How well do first-principles methods describe C5H4N2O7U (P21/c)?

Volume: calculated: r2SCAN+rVV10 10.52 Å³/atom | experiment: 10.89 Å³/atom (173 K, diffraction)